HSE06 gives Cd3HgZn2Te6 [P3m1] (at p = 0.5 GPa) a relative volume change of -1.164 %. r²SCAN predicts that Li2ZnGeTe2Se2 [P1] has an average volume per atom of 26.5 Å³ per atom. PBEsol gives SrY2Al9 [R-3m] (at the lattice parameters of LaY2Al9) a density of states within about 0.4 eV of the Fermi energy of 0.464 states/eV per atom. optB86b-vdW predicts that Pb3O4 [P21/c] (remark: doubtful: it includes the strain energy of another functional's geometry) has a formation energy per atom of -1.13 eV atom⁻¹. In the lab, Pb3O4 (P42/mbc) shows a formation enthalpy of -718.6 kJ/mol (298 K, Kubaschewski thermochemical tables). LDA predicts that Sn2SSe3 [Pm] (remark: doubtful: it includes the strain energy of another functional's geometry) has a formation energy per atom of -0.37 eV atom⁻¹. HSE06 predicts that Ta2N [P63/mmc] (on the lattice of Mo2N) has a density of states within about 0.2 eV of the Fermi energy of 0.348 states/eV per atom. HSE06 predicts that V3TaN [Pm-3m] has an average volume per atom of 12.4 Å³ per atom. r²SCAN predicts that BeCd3Te4 [P3m1] has a wavenumber of the lowest-lying optical phonon at the Brillouin zone centre (negative if imaginary) of 23.78 cm^-1. r²SCAN predicts that EuOH [R-3m] (remark: without LO-TO splitting) has a maximum zone-center phonon frequency (no LO-TO splitting) of 942 cm^-1. MS-B86bl gives HfCu4Al3 [P4/mmm] (at the lattice parameters of HfIr4Al3) a density of states within about 0.2 eV of the Fermi energy of 0.301 states/eV per atom. r²SCAN predicts that CsCl-type CoFe ((110) in-plane biaxial strain of -2.4%) has a magnetic moment per atom of 2.39 μ_B/atom. In the lab, unstrained CoFe (CsCl type (B2), Pm-3m) shows a saturation moment per atom of 2.35 μB (atomically ordered). r²SCAN gives Mg3ZnSe4 [I-42m] a CBM effective mass of 0.20 m0. SevenNet-0 (machine-learned potential) gives YSc3C2S2 [P3m1] a formation energy per atom of -1.35 eV atom⁻¹. HSE06 gives La4NiPt3Si4 [C2] an average volume per atom of 21.6 Å³ per atom. HSE12s predicts that ditantalum carbide [P-31m] has a density of states within about 0.2 eV of the Fermi energy of 0.267 states/eV per atom. PBEsol predicts that KAgC2 [P4/mmm] has an average volume per atom of 23.5 Å³ per atom. vdW-DF2 gives YSc2GaO [P4/mmm] a ρ_0λ along c of 12.90 10⁻¹⁶ Ω m². SevenNet-0 (machine-learned potential) predicts that L21 NbRu2Al (+1.6% axial strain in the [001] direction) has an average volume per atom of 15.0 Å³ per atom. When unstrained NbRu2Al (Fm-3m) is measured, the volume is 14.43 Å³/atom (diffraction). r²SCAN gives Na2PbGeSe4 [Cm] (+2.25% (010) biaxial strain, out-of-plane dimension fixed) a calculated smallest direct gap of 1.876 eV. PBEsol gives MgCdZnSe3 [P6_3mc] a direction-averaged hole mass m_h (harmonic mean) of 0.314 m0, a G_Hill of 17.37 GPa, an aggregate Young's modulus Y (VRH) of 46.99 GPa, a second-order elastic constant C11 of 76.75 GPa and a second-order elastic constant C12 of 43.07 GPa. PBEsol gives LaPtGe2Si [I4mm] a density of states within about 0.2 eV of the Fermi energy of 0.274 states/eV per atom. r²SCAN gives Ti4Ta4CrMo [P-1] (-3.6% (001) biaxial strain, out-of-plane dimension fixed) (remark: without LO-TO splitting) a maximum zone-center phonon frequency (no LO-TO splitting) of 279 cm^-1. TM predicts that CsSrSb2As2 [Pm] has a density of states within about 0.2 eV of the Fermi energy of 0.320 states/eV per atom. SevenNet-l3i5+D3(BJ) (machine-learned potential) predicts that Zn2SnS4 [I-4] (at the lattice parameters of Zn2SnSe4) has a wavenumber of the lowest-lying optical phonon at the Brillouin zone centre (negative if imaginary) of 84.61 cm^-1.